Computed values

scheelite-type YVO4 in I41/a was studied in r2SCAN+rVV10, where its formation energy equals -3.33 eV atom⁻¹.
GaScCa₃Si₃O₁₂ in #206 was studied in r2SCAN+U, where its formation energy equals -3.31 eV atom⁻¹.
Within r2SCAN+rVV10, Cu2CdSiTe3S in Cm is found to have a formation energy of -0.29 eV atom⁻¹.
Within DFT-r2SCAN, Li3BaGe2 in C2/m is found to have a formation energy of -0.45 eV atom⁻¹.
Within r2SCANh, PbSi₂₆C₂₇ in #216 is found to have a formation energy of -0.22 eV atom⁻¹.
Within DFT-r2SCAN, Ca8In3 in P-1 is found to have a formation energy of -0.42 eV atom⁻¹.
Within r2SCAN+rVV10, Rh₃AsSe₇ in #146 is found to have a formation energy of -0.53 eV atom⁻¹.
Within r2SCAN+rVV10, WC-type zirconium monotelluride is found to have a formation energy of -1.07 eV atom⁻¹.
Zr4TiSiSb2 in I4/mcm was studied in r2SCAN+rVV10, where its formation energy equals -0.89 eV atom⁻¹.
Within DFT-r2SCAN, NaCl-type lanthanum monoselenide is found to have a formation energy of -2.26 eV atom⁻¹. As measured, it has a formation enthalpy of -405 kJ/mol (cubic, 298 K).
orthorhombic lanthanum orthoferrite was studied in r2SCAN+U, where its formation energy equals -2.85 eV atom⁻¹. When it is measured, the formation enthalpy is -2.801 eV/atom (compiled experimental thermochemistry).
Within DFT-r2SCAN, SnZrMg₂ in #129 is found to have a formation energy of -0.11 eV atom⁻¹.
Sn₄Mg₄La₃ in #71 was studied in DFT-PBEsol, where its formation energy equals -0.57 eV atom⁻¹.
Cu₆Pd₆Ho in #71 was studied in DFT-r2SCAN, where its formation energy equals -0.36 eV atom⁻¹.
NbPd4Pt4 in I4/mmm was studied in DFT-r2SCAN, where its formation energy equals -0.38 eV atom⁻¹.
Mn4N3 in P4/mmm was studied in DFT-r2SCAN, where its formation energy equals -0.57 eV atom⁻¹.
Within DFT-PBEsol, MgCu₂SiTe₄ in #121 is found to have a formation energy of -0.23 eV atom⁻¹.
Within DFT-r2SCAN, AlAuLu in #62 is found to have a formation energy of -0.84 eV atom⁻¹.
Cu2TiTe3 in C2/m was studied in DFT-r2SCAN, where its formation energy equals -0.49 eV atom⁻¹.
zincblende magnesium selenide was studied in r2SCAN+rVV10, where its formation energy equals -1.45 eV atom⁻¹. Measurements on MgSe (Fm-3m) find a formation enthalpy of -293 kJ/mol (powder, tabulated experimental enthalpy).
Ta₂TiSe₄ in #12 was studied in r2SCAN+rVV10, where its formation energy equals -1.04 eV atom⁻¹.
CaHo2O4 in Fd-3m was studied in DFT-HSE06, where its formation energy equals -3.49 eV atom⁻¹.
Pb16PdTi15O48 in I4mm was studied in DFT-r2SCAN, where its formation energy equals -2.42 eV atom⁻¹.
Within DFT-r2SCAN, AgSbTe in #62 is found to have a formation energy of -0.06 eV atom⁻¹.